triclinic Ag2GaBSSe3 in P1 was studied in PET-OMat-S (machine-learned potential), where its E_form equals -0.29 eV atom⁻¹. Within r2SCAN, NaLaHfO4 in P4/nmm (on the lattice of NaLaTiO4) is found to have a theoretical electronic band gap of 3.65 eV. Within SevenNet-0 (machine-learned potential), tetragonal Fe4HfSi3 in P4/mmm is found to have a stiffness matrix element C44 of 84.05 GPa, a Poisson's ratio (Hill) of 0.381, a polycrystalline longitudinal sound velocity of 6.517 km s⁻¹, a speed of sound (shear waves, polycrystal) of 2.863 km s⁻¹ and a Debye temperature from elastic constants of 423.5 K. monoclinic aluminium sulfide in C2/m was studied in PBEsol, where its lowest zone-center optical phonon frequency (negative if imaginary) equals 107.4 cm⁻¹, its mean κ_lat (T = 300 K) equals 3.162 W/mK and its average lattice thermal conductivity of the isotopically pure crystal at room temperature equals 3.167 W/mK. Within PET-OMat-S (machine-learned potential), tetragonal Ta2NbRu2Cu in P4mm (remark: doubtful: it relaxed to a cell whose proportions differ from the given one's by over 8%) is found to have a compression modulus of 215 GPa. tetragonal LaCo2PbSi in I4mm was studied in WC, where its average DOS within approximately ±0.2 eV of the Fermi level equals 0.760 states/eV per atom. HgBe3STe3 in Amm2 was studied in r2SCAN, where its atomic volume equals 23.4 Å^3/atom. famatinite-type In0.75Ga0.25As in I-42m was studied in PBEsol, where its E_form equals -0.22 eV atom⁻¹. WZ aluminum arsenide was studied in r2SCAN, where its atomic volume equals 22.9 Å^3/atom. In the lab, AlAs (F-43m) shows a volume of 22.67 Å³/atom (diffraction). Within GAM, rhombohedral ScLiSSe in R3m is found to have an E_form of -1.28 eV atom⁻¹. Within HSE06, cubic double perovskite strontium aluminum tantalate is found to have a theoretical electronic band gap of 5.23 eV. monoclinic cobalt monosilicide in P21/c was studied in MS1, where its atomic volume equals 10.5 Å^3/atom. Within r2SCAN, Al3AsSb2 in P3m1 (at 2 GPa) is found to have a cell parameter a of 4.210 angstrom, a c lattice constant of 10.33 angstrom, a mass per unit volume of 4.181 g cm⁻³, a ⟨dNN⟩ of 2.542 angstrom, a d_min(Sb–first shell) of 2.609 angstrom and a distance from Sb to its farthest first-shell neighbor of 2.644 angstrom. Within PBEsol, rhombohedral H4PbNCl3 in R3 is found to have an atomic volume of 18.9 Å^3/atom. rhombohedral B2PN in R3m was studied in r2SCAN, where its mass per unit volume equals 3.143 g cm⁻³, its ⟨dNN⟩ equals 1.691 angstrom, its cell parameter a equals 2.908 angstrom, its c lattice constant equals 14.42 angstrom and its mean N-site bond distance (CN = 4) equals 1.709 angstrom. Within HSE06, tetragonal FeNi2HgN in P4/mmm (remark: doubtful) is found to have a net magnetization of 0.44 μB/atom. hexagonal PbCdSSe in P63mc was studied in HSE06, where its mass per unit volume equals 5.529 g cm⁻³, its ⟨dNN⟩ equals 2.663 angstrom, its cell parameter a equals 4.377 angstrom, its c lattice constant equals 15.59 angstrom and its mean Pb-site bond distance (CN = 4) equals 2.886 angstrom. wurtzite ZnTe in P63mc (-0.75% uniaxial strain along [11-20]) was studied in PBEsol (remark: without LO-TO splitting), where its highest phonon wavenumber at q = 0 (without LO–TO splitting) equals 185 cm⁻¹. As measured, unstrained ZnTe (zinc blende, F-43m) has a highest zone-centre phonon of 177 cm⁻¹ (single crystal, 300 K, off-resonance Raman). rhombohedral ordered SnS1.5Se0.25Te0.25 in R3m was studied in TM (remark: doubtful: it includes the strain energy of another functional's geometry), where its E_form equals -0.49 eV atom⁻¹. hexagonal MnAl5 in P-62m (+1.5% biaxial strain parallel to (0001), zero out-of-plane strain) was studied in PET-OMat-S (machine-learned potential), where its strain-induced change in total energy equals 4.526 meV/atom and its average of the two in-plane principal stresses (tension taken as positive) equals 3.501 GPa. Within SOGGA11-X, SrPdTe in I41md is found to have a theoretical lowest direct bandgap of 2.519 eV. Li2CaI4 in Cmmm was studied in r²SCAN+D3(BJ), where its atomic volume equals 32.3 Å^3/atom. monoclinic CsNaCdO2 in C2/m was studied in MACE-MPA-0 (machine-learned potential) (remark: without LO-TO splitting), where its highest phonon wavenumber at q = 0 (without LO–TO splitting) equals 425 cm⁻¹. trigonal PbRuTeO6 in P312 (at p = 10 GPa) was studied in r2SCAN, where its net magnetization equals 0.22 μB/atom.